At the HSE06 level, Co2AlSi [Fm-3m] (spins alternating (001) planes) shows a calculated band gap of 0.00 eV. According to LDA, orthorhombic BiScO₄ [#65] has a calculated band gap of 0.43 eV. According to HSE06, orthorhombic Ni₂Co₃Ru [#38] has a calculated band gap of 0.00 eV. At the HSE06 level, monoclinic Ga₂AlZn₃Hf [#12] (C2/m ordering, 33% unlike pairs) shows a calculated band gap of 0.00 eV. According to LDA, tetragonal AlFe₃SiGe [#99] has a calculated band gap of 0.00 eV. At the r2SCAN level, tetragonal Rh₈Ru [#139] ((001) plane strained biaxially by -1%) shows a calculated band gap of 0.00 eV. At the PBEsol level, a sheet of TaSSe (with the lattice vectors of MoSSe) shows a calculated band gap of 0.00 eV. According to OFR2, monoclinic TlGeTe₃ [#11] (0.5 GPa) has a calculated band gap of 0.00 eV. According to TASK, orthorhombic Mo₃TiSe₆Te₂ [#44] (4 GPa) has a calculated band gap of 0.00 eV. At the optB86b-vdW level, hexagonal AlZn₄Pt₂Si [#187] shows a calculated band gap of 0.00 eV. According to HSE06+D3(BJ), monoclinic molybdenum diselenide [#11] ((001) plane strained biaxially by -3.6%) has a calculated band gap of 0.00 eV. Experimentally, unstrained MoSe2 (P63/mmc) has a band gap of 1.11 eV. According to DD-r²SCANH, CaF2 [Fm-3m] (-1% uniaxial strain along [111]) has a calculated band gap of 12.72 eV. In experiments on unstrained CaF2 (Fm-3m), the band gap is 12.0 eV (approximate value). According to r²SCANh, triclinic IBr₃ [#2] has a calculated band gap of 2.08 eV. At the HSE06 level, orthorhombic Ru₅Co₂Fe [#65] (with the lattice vectors of FeCo₂Ni₅) shows a calculated band gap of 0.00 eV. According to LDA, trigonal W₃TiS₇Se [#156] has a calculated band gap of 0.00 eV. According to r²SCAN+D4, CH6F6N3Sb [R-3m] has a calculated band gap of 3.61 eV.